Calculated properties

Q: What does DFT (r2SCAN) give for Na2Ca2Br3Cl3 (R3)?
A: The crystal density is 2.72 g/cm^3, the ΔE vs. competing phases is 15 meV atom⁻¹ and the crystal binding energy relative to isolated atoms is 3.71 eV/atom.

Task: estimate the hybrid DFT (HSE06) result for otavite (CdCO3) (R-3c).
Answer: calculated VBM–CBM gap 4.7 eV

Task: estimate the r2SCAN+rVV10 with independent particles and HSE06's gap result for triclinic ZnP3S3 (P-1, #2).
Answer: IPA optical dielectric constant 6.98, spread of the absorption onset energy E_onset between polarisations 1.34 eV, maximum theoretical power conversion efficiency (PCE) of a solar absorber layer 500 nm thick 27.9 % and α at λ = 589 nm 4.83 per μm

Q: What does DFT (r2SCAN) give for monoclinic SnNa2I4 (C2/m, #12) (gap: HSE06, wavelength: 589, thickness: 500)?
A: The calculated Kane energy EP of the lowest direct interband transition is 2.97 eV.

Q: What does r2SCAN+rVV10 give for Ca5HgBi3 (P63/mcm)?
A: The crystal density is 6.32 g/cm^3, the ΔE vs. competing phases is 17 meV atom⁻¹, the crystal binding energy relative to isolated atoms is 3.12 eV/atom and the total DOS at the Fermi energy is 0.46 per eV per atom.

As measured, RbGeBr3 (Pna21) has a volume of 34.80 Å³/atom (diffraction).
Q: What does r2SCAN+rVV10 give for RbGeBr3 (P21)?
A: The mean atomic volume is 34 Å³ per atom.

Task: estimate the DFT (r2SCAN) result for MgAgAs-type SnAuSc.
Answer: density of states effective mass of holes mdh 1.881 m0, splitting between the top two valence bands at the VBM 0.00 eV and n-type Fermi surface complexity factor Nv*K* 4.9

Q: What does DFT (r2SCAN) give for cubic Ag3KO4 (Pm-3n, #223)?
A: The net spin moment is 0.0 Bohr magnetons per atom.

Task: estimate the hybrid DFT (HSE06) result for BaBr2Cl4 (I4/mmm).
Answer: calculated direct band gap 2.73 eV

Q: What does DFT (r2SCAN) give for tetragonal CdPbF4 (P4/mmm, #123)?
A: The mean atomic volume is 15 Å³ per atom.

Measurements on Al2HgS4 (I-4) find a volume of 22.07 Å³/atom (diffraction).
Q: What does hybrid DFT (HSE06) give for spinel Al2HgS4?
A: The mean atomic volume is 20 Å³ per atom.

Task: estimate the r2SCAN+rVV10, averaged at 300 K result for LiAuI4 (P21/c).
Answer: ⟨mh*⟩ 1.87 m0

Q: What does r2SCAN+rVV10 give for monoclinic BIBO (BiB3O6) (C2, #5)?
A: The net spin moment is 0.0 Bohr magnetons per atom.

Q: What does HSE06, on the structure from r2SCAN give for hexagonal dilithium cyanamide (Li2CN2) (P6_3/mmc, #194)?
A: The HSE06 electronic dielectric constant is 2.77.

Task: estimate the DFT (r2SCAN) result for orthorhombic AuTlO3 (Pnma, #62).
Answer: calculated VBM–CBM gap 0.7 eV

Q: What does DFT-PBEsol give for orthorhombic RuTc2V2Si (Cmmm, #65)?
A: The mean atomic volume is 13 Å³ per atom.